Calculated properties

MgZnO2 in Pmc21 by HSE06 (remark: or more) => minimum vertical separation between the two lowest conduction bands near the CBM (HSE06) 3 eV
cubic O4Ru by G₀W₀@r²SCAN, before the exciton => calculated G0W0 band gap without excitonic effects 4.86 eV
magnesite (CMgO3) by r²SCAN+rVV10 => V/N 9.2 Å³/atom [experiment: volume = 9.29 Å³/atom (diffraction)]
SrCu2O2 in I41/amd by r²SCAN+U => calculated lowest direct bandgap 2.44 eV [experiment: band gap = 3.3 eV (tetragonal, direct)]
Ba3O15Sr2Ta4 in P-3m1 by r²SCAN => bulk modulus K 130 GPa
NbTe4Tl3 (110) in I-43m by r²SCAN+rVV10 (remark: may be polar) => surface energy 0.48 J m⁻²
ZrMoN in P4/nmm, interstitial S by r²SCAN (remark: with one N atom pushed out of its site, with the framework broken) => single-atom sulfur binding energy in the host -1.50 eV
CuZn16Sn15Sb16As16 in P1 by r²SCAN+rVV10 => bulk modulus K 57 GPa
BCoMo in Pnma by r²SCAN+rVV10 => shear elastic modulus 199 GPa, Young's modulus (Y) 499 GPa
Co2RuSn2 in Pmma by r²SCAN => density 9.58 g/cm3, E_compound − E_competing phases 220 meV/atom, energy of cohesion 4.30 eV/atom, electronic DOS g(E_F) 0.69 per eV per atom
Fe3Li5O10Ti2 in P-1 by r²SCAN+U => enthalpy of formation -2.37 eV/atom
Ni3Si2 in Cmcm, P interstitial (P(i)) by r²SCAN => volume occupied by a single inserted P atom 14.3 Å^3, net cell magnetic moment change ΔM for one added P atom 0.00 μ_B